Computed values

[DFT-PBE] beta-silicon nitride in P6₃/m, neutral point defect Liᵢ, 42-atom cell, N-rich (remark: doubtful: it includes the strain energy of another functional's geometry): formation enthalpy = 2.12 eV
[EAM (force field)] Ag in R-3m, (0001) surface, 4.7 Å film: γ_surf = 0.61 J m⁻² [experimental value: Ag (Fm-3m): mean surface energy = 1.14 J/m² (crystal-vapour)]
[DFT-PBEsol] SnTi₂Pb₃O₉ in P4mm: unit cell dimension a = 3.943 Å, unit cell dimension c = 12.43 Å
[PET-MAD-S 1.6+D3(BJ) (machine-learned potential)] CaMg3Cl8 in C2/m: volume per atom = 23.3 Å³ per atom
[PET-MAD-S 1.6+D3(BJ) (machine-learned potential)] Bi₃SbSeTe₅ in P1, neutral point defect Se_Te (site 2 of 5), 30-atom cell, from the pure elements: formation enthalpy = -0.26 eV
[EAM (force field)] Co in Fm-3m: bulk modulus B = 197 GPa [experimental value: bulk modulus = 182 GPa (300 K)]
[DFT (r2SCAN)] GeBrI in P3m1, sheet, 3 layers: computed smallest direct gap = 2.052 eV
[r2SCAN+rVV10] MnS (manganese(II) sulfide) in R-3m, neutral point defect V_S, 28-atom cell: computed maximum bandgap in the neighbourhood of the Fermi energy = 1.113 eV, computed energy gap between occupied and unoccupied states = 1.113 eV
[DFT-PBE] SnSi₃ in P3m1: crystallographic density D_x = 3.517 g/cm3, mean nearest-neighbour (NN) spacing = 2.437 Å, unit cell dimension a = 4.054 Å, unit cell dimension c = 6.734 Å, average nearest-neighbor distance around Si (CN = 4) = 2.477 Å, average nearest-neighbor distance around Sn (CN = 4) = 2.567 Å
[DFT (r2SCAN)] SnCdTe₃ in R3m, (11-20)-oriented surface, 6.6 Å film (remark: doubtful: it includes the strain energy of another functional's geometry): γ_surf = 0.25 J m⁻²
[r2SCAN+rVV10] FeNb₄Si in P4/mcc, point defect Sn_Si, 1 in 4 (remark: doubtful: it includes the strain energy of another functional's geometry): substitutional energy = 1.98 eV
[DFT-PBEsol] Al₂Zr₃Hf₃N₂ in Amm2, neutral point defect Hf_Zr (14-fold site), 30-atom cell, from the pure elements: formation enthalpy = 0.05 eV
[DFT (LDA)] TiZrS₂Se₂ in Pm, point defect As_S (next to 1 Ti and 2 Zr), 1 in 8: mean density of states in a window of roughly ±0.4 eV centred on E_F = 0.243 states/eV per atom
[DFT-PBE] SiGe₃ in P3m1, (11-20)-oriented surface, 4.0 Å film, hydrogen-capped: electron affinity (EA) = 2.86 eV
[DFT-PBE] Zr₃HfCN₃ in Amm2, neutral point defect N_C, 32-atom cell, from the pure elements (remark: doubtful: it includes the strain energy of another functional's geometry): formation enthalpy = -1.59 eV
[PBE+D3] cinnabar cadmium telluride in P3₁21 (remark: doubtful: it includes the strain energy of another functional's geometry): formation energy from the elements = -0.32 eV/atom [experimental value: CdTe (F-43m): formation enthalpy = -93 kJ/mol]
[MACE-MPA-0 (machine-learned potential)] Cu₂SrO₃ in Cmmm: volume per atom = 13.7 Å³ per atom
[EAM (force field)] CuAl in Pmmn, (001)-oriented surface, 5.2 Å film: γ_surf = 1.20 J m⁻²
[rSCAN] Ge3Si2C in P3m1, neutral Ge vacancy (next to 3 Ge and 1 Si), 24-atom cell, from the pure elements (remark: doubtful: it includes the strain energy of another functional's geometry): formation enthalpy = 1.90 eV
[DFT-PBE] VBr3, sheet: formation energy from the elements = -1.02 eV/atom
[DFT (LDA)] V₂Hf₂CN₃ in C2/m, (010)-oriented surface, 4.6 Å film: mean density of states in a window of roughly ±0.2 eV centred on E_F = 0.683 states/eV per atom
[DFT (r2SCAN)] La2CuO4 in Cmce, neutral O vacancy (5-fold site), 28-atom cell: mean density of states in a window of roughly ±0.4 eV centred on E_F = 0.103 states/eV per atom
[PET-MAD-S 1.6 (machine-learned potential)] AlGaInSb₃ in P3m1, point defect Cd_In, under +1% of biaxial strain in the (0001) plane (on the ordered crystal's own axes), 1 in 4: substitutional energy = 0.43 eV
[MACE-MPA-0 (machine-learned potential)] NbTaSc₂O₈ in P2: arithmetic mean of the Voigt and Reuss shear moduli = 65.40 GPa, Hill-averaged Young's modulus = 173.0 GPa, highest Γ-point phonon frequency of the simulation cell = 789.7 cm^-1, ΔE_mix vs. P2/c ScTaO₄ and P2/c ScNbO₄ = -0.610 meV/atom, ν_H = 0.322, v_L (polycrystal) = 6.638 km/s
[rSCAN] ScGe2SbSe5 in P3m1, sheet, 1 layer (remark: doubtful): electron affinity (EA) = 4.14 eV
[PET-MAD-S 1.6 (machine-learned potential)] In₈N₂SbPAs₄ in P1: formation energy from the elements = -0.13 eV/atom
[DFT-PBEsol] polar orthorhombic zirconium dioxide, (100)-oriented surface, 7.9 Å film: electron affinity (EA) = 3.75 eV [experimental value: ZrO2 (phase not stated): electron affinity = 2.4 eV]
[PET-OMat-S (machine-learned potential)] SiSSe, point defect Bi_Se in a sheet, 1 in 12: substitutional energy = 2.18 eV
[DFT-PBEsol] Sc2InN3 in I4/mmm, (110) surface, 9.2 Å film: electron affinity (EA) = 3.09 eV
[DFT (LDA)] SiGe in P3m1, (11-20)-oriented surface, 4.0 Å film, hydrogen-capped: ionization energy = 5.16 eV
[DFT-PBEsol] CoMnVSc in P4mm, (110)-oriented surface, 8.3 Å film (remark: doubtful): work function Φ = 4.10 eV
[DFT-PBE] GaInAsP in Pmc2₁: average nearest-neighbor distance around As (CN = 4) = 2.585 Å